DFT results

According to DFT-PBEsol, Fe5Pt2Ni3 (P2/m) (at 12 GPa) has an electronic density of states near the Fermi level (within about 0.2 eV) of 0.659 states/eV per atom, a near-EF spin polarization of -27.30 % and a largest atomic spin magnetic moment of 2.583 Bohr magnetons.
According to DFT-PBE, rutile magnesium fluoride (No. 136) (lattice parameters set to FeF₂ values) has a calculated minimum vertical band gap of 6.452 eV. In experiments on unstrained MgF2 (P42/mnm), the optical gap is 11.8 eV (single crystal).
At the DFT-PBE level, NiCo5Pd2 (P3m1) (-3% biaxial strain in the (0001) plane) shows a magnetization M of 1.14 Bohr magnetons per atom.
At the PET-MAD-S 1.6 (machine-learned potential) level, AuHf₂ (No. 139) (+1.5% biaxial strain parallel to (001), zero out-of-plane strain) (remark: without LO-TO splitting) shows a highest Γ-point phonon frequency of 150 cm⁻¹.
According to rSCAN, TaP (I41md) has a volume of 15.7 A^3/atom.
At the optB88-vdW level, TaMo3S5Se3 (Pm) (+1.5% uniaxial strain along [001]) shows an electronic density of states near the Fermi level (within about 0.4 eV) of 0.229 states/eV per atom, a strain energy Es of 0.614 meV atom⁻¹ and a stress along the uniaxial loading direction (positive for tension) of 0.654 GPa.
At the GFN1-xTB (tight binding) level, Ge₄PbSi₂Sn (No. 82) shows a volume of 26.1 A^3/atom.
According to PET-OMAD-S (machine-learned potential), GeHf₅N₈ (No. 216) has a volume of 12.5 A^3/atom.
According to PET-OMAD-S (machine-learned potential), MgAg3 (Cmmm) has a bulk modulus K of 89 GPa.
According to DFT-PBE, ordered Ta₀.₅Nb₀.₅C (No. 166) (+1.5% (0001) biaxial strain) has an a-axis length of 3.215 Å, a c of 15.37 Å, a density of 10.79 g/cc, an average nearest-neighbour interatomic distance of 2.250 Å, a shortest Ta–neighbor distance in the first coordination shell of 2.244 Å and a maximum first-shell Ta–neighbour separation r_max of 2.244 Å.
According to PET-MAD-S 1.6 (machine-learned potential), MgCdHg2S4 (Pmm2) has a volume of 25.0 A^3/atom.
According to MACE-MPA-0 (machine-learned potential), C₂N₃Nb₃Ta₂ (No. 38) (+2.4% (001) biaxial strain) has a volume of 11.6 A^3/atom.
According to GW (G₀W₀@PBE), anatase (titanium dioxide) has a calculated Eg of 3.58 eV. Measurements on TiO2 (I41/amd) find a band gap of 3.2 eV (anatase).
According to DFT-PBE, a sheet of GeS (on the lattice of GeSe) has an IP of 5.25 eV.
At the PET-OMat-S (machine-learned potential) level, MgSSeZn (No. 25) shows a volume of 23.4 A^3/atom.
According to rev-vdW-DF2, ScLuAl2O6 (P21/c) (at 6 GPa) has a calculated minimum vertical band gap of 3.179 eV.
According to optB88-vdW, GeC3O8 (C2) (+4.5% biaxial strain in the (001) plane) has an electron effective mass m* of 0.88 mₑ.
At the PET-OMat-S (machine-learned potential) level, Li2TaOsO6 (R3) (+2.4% biaxial strain in the (0001) plane) shows a volume of 10.9 A^3/atom.
According to DFT-PBE, an isolated sheet of S₄SnTi (isotropic in-plane strain of -1%) has a strain energy Es of 2.541 meV atom⁻¹ and a mean in-plane stress (σxx + σyy)/2 (negative in compression) of -0.883 N/m.
At the DFT-PBE level, BeO (P42/mnm) shows an a-axis length of 4.642 Å, a c of 2.701 Å, a density of 2.854 g/cc, an average nearest-neighbour interatomic distance of 1.627 Å and a smallest separation between any beryllium atom and another atom of 1.627 Å. In the lab, it shows a = 4.75, c = 2.74 Å (β, high-temperature phase, prepared at 2100 C, X-ray diffraction) and a density of 2.69 g/cm³ (β, tetragonal, theoretical density, high-temperature phase).
At the DFT-HSE06 level, VBrCl (Cm) shows a magnetization M of 0.00 Bohr magnetons per atom.
At the PET-OMAD-S (machine-learned potential) level, an isolated sheet of Sb₂S₃ (antimony trisulfide) shows a mean in-plane stiffness (2D Young's modulus) of 50.96 N/m.
At the PET-MAD-S 1.6 (machine-learned potential) level, Hf3W3Sb2 (R32) (remark: without LO-TO splitting) shows a highest Γ-point phonon frequency of 209 cm⁻¹.
According to DFT-PBEsol, ordered Ta₀.₁₂₅Nb₀.₈₇₅N (No. 42) (under uniaxial strain of -1% in the [001] direction) has an a-axis length of 5.887 Å, a lattice constant b of 11.45 Å, a c of 10.06 Å, a density of 9.247 g/cc, an average nearest-neighbour interatomic distance of 2.205 Å and a shortest Nb–neighbor distance in the first coordination shell of 2.203 Å.
According to GW (G₀W₀@PBE), gamma-copper(I) bromide has a calculated minimum vertical band gap of 1.315 eV. Experiment gives it a band gap of 3.07 eV.
At the DFT (LDA) level, Ga3Al2As5 (R3m) shows a volume of 22.3 A^3/atom.
At the DFT-r2SCAN level, GeC2O6 (C222) shows a formation energy per atom of -1.00 eV atom⁻¹.
According to DFT-PBEsol, AlLiMn₄Se₈ (No. 216) (remark: not the ground state) has a density of 5.205 g/cc, an average nearest-neighbour interatomic distance of 2.429 Å, an a-axis length of 10.41 Å and an average distance from the Mn site to its 6 nearest neighbors of 2.517 Å.
At the Stillinger-Weber (force field) level, an isolated sheet of SeTeW (isotropic in-plane strain of +3%) (remark: without LO-TO splitting) shows a highest Γ-point phonon frequency of 344 cm⁻¹.
According to DFT-PBEsol, C₄CrMoW₂ (No. 25) (-0.5% (001) biaxial strain) has an a-axis length of 2.847 Å, a lattice constant b of 5.522 Å, a c of 4.946 Å, a density of 12.04 g/cc, an average nearest-neighbour interatomic distance of 2.124 Å and a shortest Cr–neighbor distance in the first coordination shell of 2.101 Å.
According to DFT (LDA), Cd6Se5Te (R3) has an a-axis length of 7.454 Å, a c of 21.12 Å, a density of 5.866 g/cc and an average nearest-neighbour interatomic distance of 2.621 Å.
At the Stillinger-Weber (force field) level, zinc-blende ZnSe (F-43m) (+2.4% uniaxial strain along [110]) shows a volume of 23.0 A^3/atom. In the lab, unstrained ZnSe (F-43m) shows a volume of 22.76 Å³/atom (diffraction).